hcp osmium by optB88-vdW -> compression modulus 394 GPa; vs measured: bulk modulus 405 GPa (300 K, resonant ultrasound spectroscopy and pulse-echo)
CeNiC2 [#38] by RPBE -> compression modulus 126 GPa
cubic aluminum antimonide by optB86b-vdW -> compression modulus 53 GPa; vs measured: bulk modulus 58 GPa (zincblende)
Th3P4-type La3S4 by DFT-LDA -> compression modulus 92 GPa; vs measured: bulk modulus 71.3 GPa (experimental value quoted in Table 1)